Computed values

Calculations on rhodium with PET-OMAD-S (machine-learned potential) yield an average volume per atom of 13.5 A^3/atom. When it is measured, the volume is 13.75 Å³/atom (diffraction). Calculations on a 2D slab of hafnium disulfide with DFT (PBEsol) yield an a-axis length of 3.590 Å and a vertical height h between the lowest and highest atoms of 2.890 Å. With LDA (VWN), we obtain for Na2TaNbO6 in #123 a calculated band gap of 1.88 eV. With DFT (LDA), we obtain for the (11-20) surface plane of Cd2Zn3S3Se2 in #160 (8.0 Å film) a valence band maximum below the vacuum level of 6.08 eV. With PBE+rVV10L, we obtain for In2Ga2SSe3 in #8 a calculated lowest direct band-gap energy E_dir of 0.610 eV. Calculations on the (1 0 0) surface plane of CoNiCu in #12 (12.2 Å film) with DFT (PBEsol) yield a work function of 5.31 eV. With DFT (PBE), we obtain for a phosphorus atom occupying a selenium lattice site (P_Se) in AgCrSSe in #160 (1 in 7) a net magnetic moment of the simulation cell (spin only) of 20.01 μ_B and a highest spin moment of any atom of 2.713 μ_B. Calculations on a cadmium atom occupying a lithium lattice site (Cd_Li) in lithium niobate in #12 (1 in 6) with DFT (PBEsol) yield an a-axis length of 5.058 Å, a lattice parameter b of 9.663 Å, a lattice parameter c of 5.155 Å, a mean dopant-site bond length (CN = 4) of 2.264 Å and a change in cell volume per atom of 4.509 %. With DFT (PBE), we obtain for a (110) film of BP (about 11 Å thick, with As for the outermost P) a CBM depth below vacuum of 4.90 eV. Calculations on a lanthanum atom occupying a magnesium lattice site (La_Mg) in MgZn2Te3 in #156 (1 in 4) with DFT (r2SCAN) yield a calculated widest band gap in the vicinity of the Fermi level of 1.588 eV and a calculated highest occupied to lowest unoccupied eigenvalue gap of 0.000 eV. With DFT (PBE), we obtain for a neutral silicon-site vacancy (V_Si) (site 4 of 8) in HfTi2TaSi8 in #6 (24-atom cell) an average outward displacement of the defect's nearest neighbors of -0.027 Å and a maximum change in position of a host atom of 0.145 Å. Calculations on Mn2Co2N in #65 with DFT (PBEsol) yield an a-axis length of 5.639 Å, a lattice parameter b of 6.385 Å and a lattice parameter c of 2.752 Å. Calculations on a 2D slab of WSSe with HSEsol yield a calculated widest band gap in the vicinity of the Fermi level of 2.431 eV and a calculated highest occupied to lowest unoccupied eigenvalue gap of 2.431 eV. With DFT (r2SCAN), we obtain for the (11-20) surface of MoP in P-6m2 (9.6 Å film) an E_surf of 2.60 J/m2. Calculations on a cesium atom occupying a rubidium lattice site (Cs_Rb) in Rb2Pt3S4 in #69 (1 in 8) with DFT (PBE) yield a calculated widest band gap in the vicinity of the Fermi level of 1.463 eV and a calculated highest occupied to lowest unoccupied eigenvalue gap of 1.463 eV. With DFT (r2SCAN), we obtain for the (11-20) surface plane of CuPt-ordered Ga0.5Al0.5As in #160 (14.0 Å film) (remark: doubtful: it includes the strain energy of another functional's geometry) an E_surf of 0.80 J/m2. With SevenNet-0 (machine-learned potential), we obtain for a lanthanum atom occupying a strontium lattice site (La_Sr) in SrPd2Ge2 in #139 (1 in 5) a substitutional energy of -0.73 eV. With BLYP, we obtain for Nb substituting for W in Na2SnWO6 in R-3 (1 in 4) (remark: doubtful) a net magnetic moment of the simulation cell (spin only) of 0.365 μ_B and a highest spin moment of any atom of 0.030 μ_B. With DFT (LDA), we obtain for a 2D slab of 6H-lead iodide (2 layers) a CBM depth below vacuum of 4.20 eV. Calculations on the (0 0 1) surface plane of MnP-type platinum monogermanide in #62 (9.1 Å film) with r2SCAN+rVV10 (remark: doubtful: it includes the strain energy of another functional's geometry) yield an E_surf of 1.49 J/m2. With DFT (PBEsol), we obtain for the (11-20) surface plane of titanium aluminide in #187 (5.7 Å film) an E_surf of 1.65 J/m2. Calculations on the (0 1 0) surface plane of ordered Ga0.5Al0.5P in #26 (6.7 Å film) with HSE06@PBE yield a CBM depth below vacuum of 3.44 eV. With DFT (PBEsol), we obtain for a copper atom occupying a palladium lattice site (Cu_Pd) in Mg2Pd3O8 in #186 (1 in 6) a substitutional energy of 0.67 eV. With DFT (LDA), we obtain for RuCoGa2 in #123 an a-axis length of 2.911 Å, a lattice parameter c of 5.762 Å, a crystallographic density D_x of 10.18 g/cm³, a nearest-neighbor distance averaged over all atoms of 2.496 Å and a shortest interatomic distance of 2.480 Å.